First-principles data

r²SCAN predicts that orthorhombic Rb2CuVS4 in Fddd has a mass per unit volume of 3.19 g/cm^3, a formation energy with respect to competing phases of -24 meV atom⁻¹ and an atomization energy per atom of 3.95 eV atom⁻¹.
r2SCAN+U predicts that cubic strontium manganite has a shear modulus of elasticity of 129 GPa and a Young's modulus of 314 GPa.
r2SCAN+U predicts that rhombohedral Ca3Bi2Te6 in R-3m has a theoretical minimum vertical gap between the valence and conduction bands of 1.32 eV.
r²SCAN gives Pu3Cu2Si3 in Cmcm a V/N of 19.0 Å³/atom.
r2SCAN+rVV10 predicts that trigonal CsTa(PO4)2 in P-3 has a shear modulus of elasticity of 26 GPa and a Young's modulus of 58 GPa.
r2SCAN+U predicts that 2H-cesium nickel trifluoride has a bulk elastic modulus of 30 GPa.
HSE predicts that tetragonal BaLa2Sc2O7 in P42/mnm has a heat of formation of -3.52 eV atom⁻¹.
PBEsol+DMFT at 600 K with a fixed double counting, paramagnetic predicts that MnPt in P4/mmm has a band gap of the paramagnetic state from DMFT of 0.0 eV, a maximum root-mean-square z component of the instantaneous local moment in DMFT of 4.03 Bohr magnetons and a largest long-time local moment (z component, paramagnetic DMFT) of 3.93 Bohr magnetons. Experiment gives it a band gap of 0 eV (metallic, no gap).